Computed values

Within a learned potential, Reuss's bound at 300 K, on a structure that the potential relaxed and DFT didn't, BaMn2O(PO4)2 in Pnma is found to have a MLIP-predicted bulk modulus (Reuss average) at 300 K of 90.9 GPa.
YS in Fm-3m was studied in a learned potential, Reuss's bound at 300 K, on a structure that the potential relaxed and DFT didn't, where its MLIP-predicted bulk modulus (Reuss average) at 300 K equals 104.3 GPa. In the lab, it shows a bulk modulus of 96.95 GPa (single crystal, from ultrasonic single-crystal elastic constants).
Within a learned potential, Reuss's bound at 300 K, on a structure that the potential relaxed and DFT didn't, Ba2MgWO6 in Fm-3m is found to have a MLIP-predicted bulk modulus (Reuss average) at 300 K of 134.0 GPa. Experiment gives it a bulk modulus of 137 GPa (powder, high-pressure equation of state).
Within a learned potential, Reuss's bound at 300 K, on a structure that the potential relaxed and DFT didn't, AgMg2GaTe4 in I-42m is found to have a MLIP-predicted bulk modulus (Reuss average) at 300 K of 43.2 GPa.
PtAu7 in Fm-3m was studied in a learned potential, Reuss's bound at 300 K, on a structure that the potential relaxed and DFT didn't, where its MLIP-predicted bulk modulus (Reuss average) at 300 K equals 181.3 GPa.
Within a learned potential, Reuss's bound at 300 K, on a structure that the potential relaxed and DFT didn't, orthorhombic perovskite CaHfO3 is found to have a MLIP-predicted bulk modulus (Reuss average) at 300 K of 165.8 GPa.
Within a learned potential, Reuss's bound at 300 K, on a structure that the potential relaxed and DFT didn't, Ca2RhPtP2 in Pmc2_1 is found to have a MLIP-predicted bulk modulus (Reuss average) at 300 K of 91.3 GPa.
Within a learned potential, Reuss's bound at 300 K, on a structure that the potential relaxed and DFT didn't, Ti2Ni3Cu3 in R32 is found to have a MLIP-predicted bulk modulus (Reuss average) at 300 K of 153.6 GPa.
Within a learned potential, Reuss's bound at 300 K, on a structure that the potential relaxed and DFT didn't, YAg4Al2 in I4/mmm is found to have a MLIP-predicted bulk modulus (Reuss average) at 300 K of 95.6 GPa.
Within a learned potential, Reuss's bound at 300 K, on a structure that the potential relaxed and DFT didn't, Cu2AlBS4 in I-4 is found to have a MLIP-predicted bulk modulus (Reuss average) at 300 K of 98.3 GPa.
Within a learned potential, Reuss's bound at 300 K, on a structure that the potential relaxed and DFT didn't, Cu2NiO3 in Pmmn is found to have a MLIP-predicted bulk modulus (Reuss average) at 300 K of 114.1 GPa.
V2Ru2Ge in R-3m was studied in a learned potential, Reuss's bound at 300 K, on a structure that the potential relaxed and DFT didn't, where its MLIP-predicted bulk modulus (Reuss average) at 300 K equals 231.2 GPa.
rock-salt YSe in Fm-3m was studied in a learned potential, Reuss's bound at 300 K, on a structure that the potential relaxed and DFT didn't, where its MLIP-predicted bulk modulus (Reuss average) at 300 K equals 86.7 GPa. Measurements on it find a bulk modulus of 82 GPa (powder, high-pressure energy-dispersive XRD).
Within a learned potential, Reuss's bound at 300 K, on a structure that the potential relaxed and DFT didn't, Mg2SiO4 in Pnma is found to have a MLIP-predicted bulk modulus (Reuss average) at 300 K of 125.3 GPa. When it is measured, the bulk modulus is 128 GPa (forsterite, ultrasonic).